Calculated properties

| crystal | symmetry | case | theory | remark | result | measured |
|---|---|---|---|---|---|---|
| La₄AgAuSn₄ | No. 8 | - | PBEsol | - | mean distance from the Sn site to its first shell of neighbours 2.855 Å | - |
| BaSrLaTaO₆ | No. 8 | - | rMS-RPBEl | - | onset of strong absorption (10 per μm) 4.718 eV; reflectance at 589 nm 13.69 %; refractive index at 589 nm 2.175; extinction coefficient at 589 nm 0.000; refractive index at 193 nm 2.366; extinction coefficient at 193 nm 1.274 | - |
| KRbSe₂O₈F₂ | No. 1 | (010)-plane biaxial strain: -2% | PET-MAD-S 1.6 (machine-learned potential) | - | volume 16 Å³ per atom | - |
| NiBiNO | No. 129 | pressurized to 12 GPa | r2SCAN | - | lattice constant a 3.672 Å; lattice constant c 7.301 Å; density 10.04 g/cm³; mean distance to the nearest neighbour 2.099 Å | - |
| Ta2VFe3 | R-3m | +4.5% biaxial strain in the (0001) plane | PBEsol+DMFT | - | largest lasting moment of a d shell in the paramagnet 0.372 μB; largest instantaneous moment of a d shell 1.819 μB; mass enhancement of the quasiparticles 1.338 | - |
| W₃MoS₈ | No. 44 | (010)-plane biaxial strain: -2% | r2SCAN+D3(BJ) | - | lattice constant a 3.106 Å; lattice constant b 24.94 Å; lattice constant c 5.380 Å; density 7.205 g/cm³; mean distance to the nearest neighbour 2.390 Å; shortest distance from W to its first shell of neighbours 2.385 Å | - |
| Sr4TaVN2O6 | Amm2 | - | r2SCAN | - | median energy of the optical transitions 5.858 eV | - |
| double perovskite barium yttrium niobate | - | uniaxial [111] strain of +1%, laterally clamped | MACE-MPA-0+D3(BJ) (machine-learned potential) | - | energy relative to the unstrained cell 1.038 meV/atom; uniaxial stress, positive in tension 2.133 GPa | - |
| Mn₂PtPdNi₂ | No. 123 | - | PET-OMat-S (machine-learned potential) | - | shear modulus (Hill average) 59.56 GPa; Young's modulus (Hill average) 159.8 GPa; elastic constant C11 243.1 GPa; elastic constant C12 114.4 GPa; elastic constant C13 149.8 GPa; elastic constant C33 202.0 GPa | - |
| BaFe2Se4 | I4/m | +1.5% biaxial strain in the (001) plane | LDA | not the ground state | density of states within about 0.2 eV of the Fermi level 0.859 states/eV per atom; largest spin moment on one atom 0.001 μB | BaFe2Se4 (I4/m): ordered moment 2.09 μB (for Fe, at 2 K, by neutron diffraction, on a powder) |
| MgBeMn₂Te₄ | No. 160 | - | PBEsol | not the ground state | formation energy -0.2 eV per atom | - |
| Ti₄ZnCd | No. 59 | - | HSE06 | - | volume 17 Å³ per atom | - |